Q: What does PBEsol give for Ge1 O8 Si2 Zr1 (#2)?
A: The volume is 9.4 Å³/atom.

Task: estimate the MACE-MPA-0 (machine-learned potential) result for Mn1 S2 (#227) (ε_[111] = +1.5%, uniaxial).
Answer: volume 18.9 Å³/atom
As measured, unstrained Mn1 S2 (Pa-3) has a volume of 18.76 Å³/atom (diffraction).

Q: What does PBE give for C2 Hf1 W1 (#25)?
A: The volume is 11.7 Å³/atom.

Q: What does LDA give for wurtzite GaP (P63mc)?
A: The volume is 19.7 Å³/atom.
Measurements on GaP (F-43m) find a volume of 20.24 Å³/atom (diffraction).

Task: estimate the PET-OMat-S (machine-learned potential) result for ordered NbAs$_{0.25}$P$_{0.75}$ (#25) (under biaxial strain of +2% in the (001) plane).
Answer: volume 17.0 Å³/atom

Q: What does RPBE give for C15 CaPd$_{2}$?
A: The volume is 20.0 Å³/atom.

Task: estimate the SevenNet-l3i5 (machine-learned potential) result for Al1 Ga1 In2 O6 (#146).
Answer: volume 11.2 Å³/atom

Task: estimate the r2SCAN result for Ge1 O6 Ti2 Zn1 (#146).
Answer: volume 11.1 Å³/atom

Q: What does SevenNet-l3i5 (machine-learned potential) give for C1 N1 Ta1 Zr1 (#123) (ε_[001] = +0.8%, uniaxial)?
A: The volume is 11.8 Å³/atom.

Q: What does rev-vdW-DF2 give for Mo3 Se4 Te4 W1 (#187) (under biaxial strain of +2% in the (0001) plane)?
A: The volume is 23.5 Å³/atom.

Task: estimate the PBEsol result for ordered W$_{0.5}$Mo$_{0.5}$O$_{3}$ (#38) (under biaxial strain of -1% in the (001) plane).
Answer: volume 13.8 Å³/atom

Task: estimate the AM05 result for Mg1 S3 Se2 Zn4 (#160) (ε_[1$\bar{1}$00] = -1.2%, uniaxial).
Answer: volume 21.7 Å³/atom

Q: What does SevenNet-l3i5 (machine-learned potential) give for In1 Se1 Te1 Y1 (#46)?
A: The volume is 30.3 Å³/atom.

Q: What does r2SCAN give for O5 Ti1 W1 (#25) (ε_[010] = -1.6%, uniaxial)?
A: The volume is 13.0 Å³/atom.

Task: estimate the r2SCAN+D3(BJ) result for Ge1 I2 La2 (#166).
Answer: volume 37.6 Å³/atom
Experiment gives it a volume of 37.51 Å³/atom (diffraction).

Q: What does PET-OMat-S (machine-learned potential) give for Co1 Fe7 Ni5 Pd1 (#99)?
A: The volume is 11.4 Å³/atom.

Q: What does PBEsol give for RuCo3Si8 (C2/m) (at 4.5 GPa)?
A: The volume is 12.8 Å³/atom.

Task: estimate the MACE-MPA-0 (machine-learned potential) result for C1 Ge1 Pb2 (#31).
Answer: volume 24.4 Å³/atom

Q: What does SCC-DFTB (tight binding) give for hcp Ag (#194) (under biaxial strain of +1.5% in the (11$\bar{2}$0) plane)?
A: The volume is 19.4 Å³/atom.
Measurements on unstrained Ag (P63/mmc) find a volume of 17.81 Å³/atom (diffraction).

Q: What does PBEsol give for O2 Si1 (#61)?
A: The volume is 8.1 Å³/atom.
Experimentally, O2 Si1 (P3221) has a volume of 12.56 Å³/atom (diffraction).

Task: estimate the PBEsol result for Zr5CN4 (R-3m).
Answer: volume 12.1 Å³/atom

Q: What does PET-OMat-S (machine-learned potential) give for Mo1 N6 V5 (#187)?
A: The volume is 8.9 Å³/atom.

Task: estimate the MACE-MPA-0 (machine-learned potential) result for Si8 Ta1 Ti3 (#25).
Answer: volume 14.4 Å³/atom

Q: What does PBEsol+D3(BJ) give for Ca2 N2 Zn1 (#139)?
A: The volume is 15.1 Å³/atom.
In experiments on it, the volume is 16.26 Å³/atom (diffraction).